Simulation summary

At the PET-OMAD-S (machine-learned potential) level, iridium oxide in P42/mnm shows a volume per atom of 10.5 Å³ per atom. Experimentally, it has a volume of 10.68 Å³/atom (diffraction). At the HSE06 level, Mg2Y3Zn in P-3m1 shows a volume per atom of 26.1 Å³ per atom. At the HSE06+D3 level, zinc bromide in P-3m1 shows a volume per atom of 25.9 Å³ per atom. In experiments on ZnBr2 (I41/acd), the volume is 29.42 Å³/atom (diffraction). According to AM05, TaNb in Fd-3m has a volume per atom of 17.6 Å³ per atom. According to LDA, CaCo2Si2 in I4/mmm (-2.4% biaxial strain in the (001) plane) has a volume per atom of 13.8 Å³ per atom. According to PET-OMat-S (machine-learned potential), Y3Au3Ag3Al2Ga in Imm2 has a volume per atom of 19.8 Å³ per atom. According to PBEsol, MgCdHg2Se4 in I-42m (-1.6% uniaxial strain along [100]) has a volume per atom of 27.9 Å³ per atom. At the N12 level, KLaSSe in R3m shows a volume per atom of 29.9 Å³ per atom. At the PBEsol level, Ti2IrNiCu2Al2 in P-4m2 shows a volume per atom of 13.3 Å³ per atom. At the PET-OMat-S (machine-learned potential) level, HfZr3V4Ge4 in I4mm shows a volume per atom of 16.9 Å³ per atom. According to r²SCAN, Cs2AgAs in Cmcm ((001) in-plane biaxial strain of +4.5%) has a volume per atom of 38.9 Å³ per atom. At the r²SCAN level, RbBiSTe in R3m shows a volume per atom of 33.7 Å³ per atom. According to SevenNet-0 (machine-learned potential), In2H2O2SeS in Pm has a volume per atom of 17.0 Å³ per atom. At the r²SCAN level, In4Al2AsSb5 in P3m1 shows a volume per atom of 32.1 Å³ per atom. At the MACE-MPA-0 (machine-learned potential) level, Zr4In2BC in P-3m1 shows a volume per atom of 18.8 Å³ per atom. According to SOGGA, MgZrGa2 in P4/mmm has a volume per atom of 17.4 Å³ per atom. According to LDA, SnSi5 in I-4m2 (under an applied pressure of 1.5 GPa) has a volume per atom of 21.3 Å³ per atom. At the r2SCAN-L level, Ta3Nb3CN2 in P3m1 shows a volume per atom of 13.7 Å³ per atom. At the HISS+SOC level, TiTa2W3 in Cmm2 shows a volume per atom of 16.6 Å³ per atom. According to r2SCAN+D3(BJ), BaSrTeBr2 in P2/m has a volume per atom of 39.4 Å³ per atom. At the HSE06 level, In4Bi in P-3m1 (uniaxial strain ∥ [1-100]: +1.6%) shows a volume per atom of 28.2 Å³ per atom. At the r2SCAN+D3(BJ) level, Mg2SeTe in R-3m shows a volume per atom of 22.9 Å³ per atom. At the HISS level, molybdenum(VI) oxide in Pbcm shows a volume per atom of 13.8 Å³ per atom. In the lab, MoO3 (Pnma) shows a volume of 12.69 Å³/atom (diffraction). According to AM05, Nb2AlC in R-3m has a volume per atom of 14.6 Å³ per atom.